| Formula | Space group | System | Functional | Remark | Result | experiment |
|---|---|---|---|---|---|---|
| Cd₄HgSeTe₄ | Cm, No. 8 | - | DFT (PBEsol) | - | theoretical gap between filled and empty levels 0.183 eV | - |
| Mg₃Pd₂Ag₃ | P6̄2m, No. 189 | neutral V_Mg center, 24-atom cell, from the pure elements | r2SCAN meta-GGA | - | formation energy 1.94 eV | - |
| SrSnS₂ (100) | Pmn2₁, No. 31 | 6.2 Å film | HISS | - | theoretical band gap 0.00 eV | - |
| Pd3Ni4Ge4 | Imm2 | Al substituting for Ge (9-fold site), 1 in 12 | r2SCAN meta-GGA | - | substitution energy -0.75 eV | - |
| ZrTiGe₂O₈ | Cm, No. 8 | neutral V_Ge center (5-fold site), 36-atom cell | HSE06 hybrid DFT | - | theoretical gap between filled and empty levels 0.587 eV; net spin moment of the cell 4 μB; largest spin moment on one atom 0.823 μB | - |
| BaIn₂Po₄ | I422, No. 97 | - | PET-MAD-S 1.6 (machine-learned potential) | - | shear modulus (Hill average) 10.69 GPa; Young's modulus (Hill average) 27.45 GPa; elastic constant C11 30.16 GPa; elastic constant C12 14.40 GPa; elastic constant C13 15.40 GPa; elastic constant C33 41.99 GPa | - |
| SnPtS₃Se | Cm, No. 8 | neutral Sn_Pt center, 36-atom cell | HSE06+D3(BJ) | - | theoretical widest gap near the Fermi level 1.399 eV; theoretical gap between filled and empty levels 1.399 eV | - |
| Pt₃Ni₅ | Cmmm, No. 65 | neutral Oᵢ center, 32-atom cell | HSE12 | doubtful | net spin moment of the cell 27.24 μB | - |
| Rh₃Pd (110) | P4/mmm, No. 123 | 7.6 Å film | HSE06 hybrid DFT | - | theoretical band gap 0.00 eV | - |
| CuNiO₂ | C2/m, No. 12 | - | r2SCAN meta-GGA | - | net magnetic moment 0.25 μB per atom | - |
| Hg₃Zn₄S₇ | I4̄m2, No. 119 | Te_S center (site 2 of 4), 1 in 14 | DFT-LDA | doubtful: it includes the strain energy of another functional's geometry | substitution energy 0.97 eV | - |
| La₂Pt₅Zn₅ | Pmmm, No. 47 | - | r2SCAN meta-GGA | - | lattice constant a 4.269 Å; lattice constant b 5.361 Å; lattice constant c 9.526 Å | - |
| VCuGa₂ | P4/mmm, No. 123 | neutral v_Cu center, 32-atom cell | r2SCAN meta-GGA | - | density of states within about 0.4 eV of the Fermi level 0.360 states/eV per atom | - |
| SrHfO₃ | R3̄, No. 148 | - | HSE06 hybrid DFT | - | theoretical widest gap near the Fermi level 6.277 eV; theoretical gap between filled and empty levels 6.277 eV | SrHfO3 (cubic perovskite, Pm-3m): band gap = 6.1 eV |
| tetragonal double perovskite Cs₂AgAuCl₆ | - | I_Cl center (next to 1 Ag), 1 in 24 | r2SCAN+D3(BJ) | - | substitution energy 0.79 eV | - |
| wolframite-type ScTaO₄ | P2/c, No. 13 | Mo_Ta center, 1 in 4 | DFT (PBEsol) | - | net spin moment of the cell 1 μB | - |
| Hf₄TaNbSe₆Te₆ | P1, No. 1 | - | rev-vdW-DF2 | - | density of states within about 0.4 eV of the Fermi level 0.413 states/eV per atom | - |
| Cu₂ZnHg₃B₂Se₈ | C2, No. 5 | - | GW (G0W0 from r2SCAN) | - | theoretical band gap 0.45 eV | - |
| Hf₂Pt₂S₃Se₅ | Cm, No. 8 | sheet, 2 layers | optB88-vdW | - | theoretical band gap 0.48 eV | - |
| pyrite-type PbO₂ (001) | - | 10.8 Å film | DFT-LDA | doubtful: it includes the strain energy of another functional's geometry | surface energy 1.32 J/m² | - |
| Zn₂Ge₃O₈ | C2/m, No. 12 | - | MACE-MPA-0 (machine-learned potential) | - | volume 10.9 Å³ per atom | Zn2Ge3O8 (P4332): volume = 10.65 Å³/atom (diffraction) |
| ordered CdS₀.₅Se₀.₅ (100) | Pmmn, No. 59 | 7.8 Å film | DFT-LDA | - | ionization potential 5.41 eV | - |
| Pt₃Au | C2/m, No. 12 | Cd_Au center, 1 in 9 | DFT (PBEsol) | - | substitution energy -0.90 eV | - |
| beta-Nb2C | P-31m | Hf substituting for Nb, 1 in 18 | r2SCAN meta-GGA | - | lattice constant a 5.441 Å; lattice constant c 4.965 Å; mean distance from the doped site to its 3 nearest neighbours 2.247 Å; change in volume per atom 0.759 % | - |
| MgLa3Al2 | P-3m1 | - | HISS | - | density of states within about 0.4 eV of the Fermi level 0.517 states/eV per atom | - |
| Tl₂GeF₆ | Fm3̄m, No. 225 | O_F center, 1 in 24 | DFT (PBEsol) | - | net spin moment of the cell 1 μB; largest spin moment on one atom 0.455 μB | - |
| chalcopyrite CdGeAs₂ | I4̄2d, No. 122 | W_Ge center, 1 in 8 | MACE-MPA-0 (machine-learned potential) | - | substitution energy 1.77 eV | - |
| Sc₂PBi | R3̄m, No. 166 | La_Sc center, 1 in 14 | DFT (PBEsol) | - | substitution energy 0.05 eV | - |
| Fr3YLu2S6 | C2/m | - | r2SCAN meta-GGA | - | hole mass (harmonic mean over directions) 0.592 m_e; shear modulus (Hill average) 28.65 GPa; Young's modulus (Hill average) 71.26 GPa; energy of mixing from FrLuS2 and FrYS2 in the R-3m structure 0.831 meV/atom; Poisson's ratio (Hill average) 0.244; longitudinal speed of sound in a polycrystal 3.695 km/s | - |
| V₂Cr₃ | I4/mmm, No. 139 | neutral v_Cr center (14-fold site), 25-atom cell, V-rich | SCAN+rVV10 | doubtful: it includes the strain energy of another functional's geometry | formation energy 3.44 eV | - |
| CoPd₃ (100) | I4/mmm, No. 139 | 3.8 Å film | HSE06 hybrid DFT | - | density of states within about 0.2 eV of the Fermi level 0.278 states/eV per atom; spin polarisation near the Fermi level 1.74 %; largest spin moment on one atom 2.591 μB | - |
| Nb₅Te₄ (101) | I4/m, No. 87 | 6.8 Å film | PBEsol+DMFT | - | theoretical band gap 0.00 eV | - |